We ran PET-MAD-S 1.6 (machine-learned potential) on La3YTe4F4 in P2/m and found that its Hill shear modulus is 14.56 GPa, its isotropic Young's modulus in the Voigt–Reuss–Hill (VRH) scheme is 40.19 GPa, its highest Γ-point phonon frequency of the simulation cell is 398.8 cm⁻¹, its polycrystalline Poisson's ratio ν (Hill average) is 0.380, its speed of sound (longitudinal, polycrystalline) is 3.687 km/s and its transverse elastic wave velocity in the polycrystal is 1.622 km/s. When intermetallic SrAuAl3 in I4mm is calculated with PET-OMAD-S (machine-learned potential), the Hill shear modulus is 34.16 GPa, the isotropic Young's modulus in the Voigt–Reuss–Hill (VRH) scheme is 87.69 GPa, the elastic tensor component C11 is 103.9 GPa, the elastic tensor component C12 is 35.99 GPa, the elastic tensor component C13 is 57.14 GPa and the elastic tensor component C33 is 102.7 GPa. When LuSbSe in I4/mmm is calculated with r2SCAN, the Hill shear modulus is 38.73 GPa, the isotropic Young's modulus in the Voigt–Reuss–Hill (VRH) scheme is 99.43 GPa, the elastic tensor component C11 is 138.1 GPa, the elastic tensor component C12 is 78.38 GPa, the elastic tensor component C13 is 25.82 GPa and the elastic tensor component C33 is 155.8 GPa. We ran PBEsol on In4Al2NP5 in Pm and found that its Hill shear modulus is 36.67 GPa, its isotropic Young's modulus in the Voigt–Reuss–Hill (VRH) scheme is 95.32 GPa, its polycrystalline Poisson's ratio ν (Hill average) is 0.300, its Vickers hardness (empirical model) is 5.537 GPa, its speed of sound (longitudinal, polycrystalline) is 5.446 km/s and its transverse elastic wave velocity in the polycrystal is 2.912 km/s. We ran PET-OMat-S (machine-learned potential) on copper titanium germanide (CuTiGe) in I4/mmm and found that its Hill shear modulus is 67.36 GPa, its isotropic Young's modulus in the Voigt–Reuss–Hill (VRH) scheme is 172.1 GPa, its elastic tensor component C11 is 192.7 GPa, its elastic tensor component C12 is 112.6 GPa, its elastic tensor component C13 is 78.07 GPa and its elastic tensor component C33 is 239.5 GPa. We ran SevenNet-0 (machine-learned potential) on Pd4CuIn in P3m1 and found that its Hill shear modulus is 35.84 GPa, its isotropic Young's modulus in the Voigt–Reuss–Hill (VRH) scheme is 98.52 GPa, its elastic tensor component C11 is 172.9 GPa, its elastic tensor component C12 is 124.7 GPa, its elastic tensor component C13 is 93.69 GPa and its elastic tensor component C33 is 206.7 GPa. When yttrium scandium aluminum nitride (YScAl2N4) in R3m is calculated with SevenNet-0 (machine-learned potential), the Hill shear modulus is 59.64 GPa, the isotropic Young's modulus in the Voigt–Reuss–Hill (VRH) scheme is 164.9 GPa, the elastic tensor component C11 is 323.6 GPa, the elastic tensor component C12 is 203.2 GPa, the elastic tensor component C13 is 149.5 GPa and the elastic tensor component C33 is 469.1 GPa. When In2GaBAs4 in Pmm2 is calculated with PET-OMAD-S (machine-learned potential), the Hill shear modulus is 34.03 GPa, the isotropic Young's modulus in the Voigt–Reuss–Hill (VRH) scheme is 87.25 GPa, the polycrystalline Poisson's ratio ν (Hill average) is 0.282, the Vickers hardness (empirical model) is 5.139 GPa, the speed of sound (longitudinal, polycrystalline) is 4.480 km/s and the transverse elastic wave velocity in the polycrystal is 2.469 km/s. When Mg2SnPbPAs3 in P1 is calculated with PBEsol, the Hill shear modulus is 20.46 GPa, the isotropic Young's modulus in the Voigt–Reuss–Hill (VRH) scheme is 54.00 GPa, the highest Γ-point phonon frequency of the simulation cell is 335.4 cm⁻¹, the formation energy referenced to the C2 phases of Mg2Sn2PAs3 and Mg2Pb2PAs3 is -0.081 meV/atom, the polycrystalline Poisson's ratio ν (Hill average) is 0.319 and the speed of sound (longitudinal, polycrystalline) is 4.028 km/s. When AgIn2S3I in Cm is calculated with MACE-MPA-0+D3(BJ) (machine-learned potential), the Hill shear modulus is 11.69 GPa, the isotropic Young's modulus in the Voigt–Reuss–Hill (VRH) scheme is 31.18 GPa, the polycrystalline Poisson's ratio ν (Hill average) is 0.334, the speed of sound (longitudinal, polycrystalline) is 3.116 km/s, the transverse elastic wave velocity in the polycrystal is 1.556 km/s and the Debye temperature Θ_D from the average sound velocity is 172.1 K. We ran PBEsol on monoclinic nickel diphosphide and found that its Hill shear modulus is 71.69 GPa, its isotropic Young's modulus in the Voigt–Reuss–Hill (VRH) scheme is 179.7 GPa, its polycrystalline Poisson's ratio ν (Hill average) is 0.253, its speed of sound (longitudinal, polycrystalline) is 6.794 km/s and its transverse elastic wave velocity in the polycrystal is 3.905 km/s. We ran PET-OMAD-S (machine-learned potential) on TaV2 Laves phase in Fd-3m and found that its Hill shear modulus is 48.57 GPa, its isotropic Young's modulus in the Voigt–Reuss–Hill (VRH) scheme is 133.6 GPa, its elastic tensor component C11 is 250.5 GPa, its elastic tensor component C12 is 142.6 GPa, its elastic tensor component C44 is 45.27 GPa and its polycrystalline Poisson's ratio ν (Hill average) is 0.375. As measured, TaV2 (Fd-3m) has a shear modulus of 47.8 GPa (10 K, resonant ultrasound spectroscopy) and a Poisson's ratio of 0.375 (300 K, resonant ultrasound spectroscopy). As measured, TaV2 (alloy, Im-3m) has a Young's modulus of 143.8 GPa (295 K, resonant ultrasound spectroscopy). We ran SevenNet-0 (machine-learned potential) on CsLi2Sb in Pmmn and found that its Hill shear modulus is 10.58 GPa, its isotropic Young's modulus in the Voigt–Reuss–Hill (VRH) scheme is 25.49 GPa, its polycrystalline Poisson's ratio ν (Hill average) is 0.204, its speed of sound (longitudinal, polycrystalline) is 2.812 km/s, its transverse elastic wave velocity in the polycrystal is 1.714 km/s and its Debye temperature Θ_D from the average sound velocity is 179.5 K. We ran PBEsol on cobalt platinum bromide (CoPtBr6) in R-3 and found that its Hill shear modulus is 22.51 GPa, its isotropic Young's modulus in the Voigt–Reuss–Hill (VRH) scheme is 56.01 GPa, its elastic tensor component C11 is 58.03 GPa, its elastic tensor component C12 is 14.46 GPa, its elastic tensor component C13 is 29.36 GPa and its elastic tensor component C33 is 75.82 GPa. When strontium pyroniobate in C2/m is calculated with PBEsol, the Hill shear modulus is 23.44 GPa, the isotropic Young's modulus in the Voigt–Reuss–Hill (VRH) scheme is 64.30 GPa, the polycrystalline Poisson's ratio ν (Hill average) is 0.371, the speed of sound (longitudinal, polycrystalline) is 5.309 km/s and the transverse elastic wave velocity in the polycrystal is 2.400 km/s. We ran PET-MAD-S 1.6 (machine-learned potential) on HfTi3Zr4N2 in Fmmm and found that its Hill shear modulus is 62.92 GPa, its isotropic Young's modulus in the Voigt–Reuss–Hill (VRH) scheme is 163.3 GPa, its highest Γ-point phonon frequency of the simulation cell is 560.0 cm⁻¹, its formation energy referenced to the P4/mmm phases of Hf2Zr2N and Ti2Zr2N is 0.265 meV/atom, its polycrystalline Poisson's ratio ν (Hill average) is 0.298 and its speed of sound (longitudinal, polycrystalline) is 5.571 km/s. When ordered Sc2Se2.5S0.5 in Fdd2 is calculated with PET-MAD-S 1.6 (machine-learned potential), the Hill shear modulus is 36.94 GPa, the isotropic Young's modulus in the Voigt–Reuss–Hill (VRH) scheme is 89.06 GPa, the highest Γ-point phonon frequency of the simulation cell is 309.1 cm⁻¹, the formation energy referenced to the Fddd phases of Sc2S3 and Sc2Se3 is 3.089 meV/atom, the polycrystalline Poisson's ratio ν (Hill average) is 0.205 and the speed of sound (longitudinal, polycrystalline) is 4.841 km/s. We ran PET-MAD-S 1.6 (machine-learned potential) on ordered Mg0.4Cd0.4Zn0.2Se in I-4m2 and found that its Hill shear modulus is 18.87 GPa, its isotropic Young's modulus in the Voigt–Reuss–Hill (VRH) scheme is 50.30 GPa, its elastic tensor component C11 is 80.28 GPa, its elastic tensor component C12 is 26.53 GPa, its elastic tensor component C13 is 42.80 GPa and its elastic tensor component C33 is 66.44 GPa. When barium aluminum bismuth oxide (Ba2AlBiO6) in Fm-3m is calculated with SevenNet-0 (machine-learned potential), the Hill shear modulus is 76.63 GPa, the isotropic Young's modulus in the Voigt–Reuss–Hill (VRH) scheme is 190.5 GPa, the polycrystalline Poisson's ratio ν (Hill average) is 0.243, the speed of sound (longitudinal, polycrystalline) is 5.617 km/s, the transverse elastic wave velocity in the polycrystal is 3.274 km/s and the Debye temperature Θ_D from the average sound velocity is 447.6 K. When TlSiP in R3m is calculated with PBEsol, the Hill shear modulus is 34.36 GPa, the isotropic Young's modulus in the Voigt–Reuss–Hill (VRH) scheme is 87.32 GPa, the elastic tensor component C11 is 108.4 GPa, the elastic tensor component C12 is 41.34 GPa, the elastic tensor component C13 is 33.30 GPa and the elastic tensor component C33 is 140.6 GPa. We ran PET-MAD-S 1.6 (machine-learned potential) on SrLaAg2Sb2 in P-3m1 and found that its Hill shear modulus is 26.52 GPa, its isotropic Young's modulus in the Voigt–Reuss–Hill (VRH) scheme is 67.18 GPa, its elastic tensor component C11 is 99.73 GPa, its elastic tensor component C12 is 42.06 GPa, its elastic tensor component C13 is 30.35 GPa and its elastic tensor component C33 is 53.18 GPa. We ran GFN1-xTB (tight binding) on Al4As2PSb in I-4 and found that its Hill shear modulus is 27.60 GPa, its isotropic Young's modulus in the Voigt–Reuss–Hill (VRH) scheme is 73.19 GPa, its elastic tensor component C11 is 94.55 GPa, its elastic tensor component C12 is 58.73 GPa, its elastic tensor component C13 is 58.11 GPa and its elastic tensor component C33 is 91.61 GPa. When ordered Mg0.5Hg0.25Zn0.25Te in Pmm2 is calculated with PET-OMAD-S (machine-learned potential), the Hill shear modulus is 12.63 GPa, the isotropic Young's modulus in the Voigt–Reuss–Hill (VRH) scheme is 34.16 GPa, the polycrystalline Poisson's ratio ν (Hill average) is 0.353, the speed of sound (longitudinal, polycrystalline) is 3.233 km/s, the transverse elastic wave velocity in the polycrystal is 1.542 km/s and the Debye temperature Θ_D from the average sound velocity is 162.2 K. When ordered KCuSe0.5Te0.5 in P-6m2 is calculated with PET-MAD-S 1.6 (machine-learned potential), the Hill shear modulus is 22.26 GPa, the isotropic Young's modulus in the Voigt–Reuss–Hill (VRH) scheme is 55.11 GPa, the elastic tensor component C11 is 91.78 GPa, the elastic tensor component C12 is 33.70 GPa, the elastic tensor component C13 is 13.20 GPa and the elastic tensor component C33 is 42.57 GPa. When Zr3GeO8 in C2/m is calculated with rigid-ion Morse (force field), the Hill shear modulus is 123.2 GPa, the isotropic Young's modulus in the Voigt–Reuss–Hill (VRH) scheme is 319.6 GPa, the polycrystalline Poisson's ratio ν (Hill average) is 0.297, the speed of sound (longitudinal, polycrystalline) is 8.798 km/s, the transverse elastic wave velocity in the polycrystal is 4.727 km/s and the Debye temperature Θ_D from the average sound velocity is 688.2 K. We ran PET-OMat-S (machine-learned potential) on iridium silicide (IrSi2) in I4/mcm and found that its Hill shear modulus is 72.67 GPa, its isotropic Young's modulus in the Voigt–Reuss–Hill (VRH) scheme is 194.2 GPa, its elastic tensor component C11 is 342.0 GPa, its elastic tensor component C12 is 144.1 GPa, its elastic tensor component C13 is 91.54 GPa and its elastic tensor component C33 is 444.8 GPa. We ran MACE-MPA-0+D3(BJ) (machine-learned potential) on Rb2NaAgTiS4 in C222 and found that its Hill shear modulus is 10.16 GPa, its isotropic Young's modulus in the Voigt–Reuss–Hill (VRH) scheme is 26.59 GPa, its polycrystalline Poisson's ratio ν (Hill average) is 0.308, its speed of sound (longitudinal, polycrystalline) is 3.387 km/s, its transverse elastic wave velocity in the polycrystal is 1.782 km/s and its Debye temperature Θ_D from the average sound velocity is 196.4 K. When CsScSTe in R3m is calculated with PET-OMat-S (machine-learned potential), the Hill shear modulus is 21.47 GPa, the isotropic Young's modulus in the Voigt–Reuss–Hill (VRH) scheme is 53.67 GPa, the elastic tensor component C11 is 62.53 GPa, the elastic tensor component C12 is 19.39 GPa, the elastic tensor component C13 is 20.63 GPa and the elastic tensor component C33 is 76.77 GPa. We ran PET-MAD-S 1.6+D3(BJ) (machine-learned potential) on silver indium chloride (AgInCl4) in I-4 and found that its Hill shear modulus is 3.40 GPa, its isotropic Young's modulus in the Voigt–Reuss–Hill (VRH) scheme is 9.32 GPa, its elastic tensor component C11 is 14.95 GPa, its elastic tensor component C12 is 10.30 GPa, its elastic tensor component C13 is 10.96 GPa and its elastic tensor component C33 is 15.04 GPa. When beta-rubidium silanide is calculated with PET-OMAD-S (machine-learned potential), the Hill shear modulus is 7.32 GPa, the isotropic Young's modulus in the Voigt–Reuss–Hill (VRH) scheme is 18.07 GPa, the polycrystalline Poisson's ratio ν (Hill average) is 0.234, the speed of sound (longitudinal, polycrystalline) is 3.040 km/s, the transverse elastic wave velocity in the polycrystal is 1.792 km/s and the Debye temperature Θ_D from the average sound velocity is 230.0 K. We ran PBEsol on barium palladium oxide (BaPdO3) in P63mc and found that its Hill shear modulus is 28.13 GPa, its isotropic Young's modulus in the Voigt–Reuss–Hill (VRH) scheme is 74.47 GPa, its elastic tensor component C11 is 120.6 GPa, its elastic tensor component C12 is 43.53 GPa and its elastic tensor component C13 is 28.83 GPa. We ran PET-OMat-S (machine-learned potential) on Ag3ScIn2Se6 in C2/m and found that its Hill shear modulus is 9.60 GPa, its isotropic Young's modulus in the Voigt–Reuss–Hill (VRH) scheme is 26.82 GPa, its highest Γ-point phonon frequency of the simulation cell is 251.1 cm⁻¹, its formation energy referenced to the R-3m phases of AgScSe2 and AgInSe2 is 13.62 meV/atom, its polycrystalline Poisson's ratio ν (Hill average) is 0.397 and its speed of sound (longitudinal, polycrystalline) is 3.274 km/s.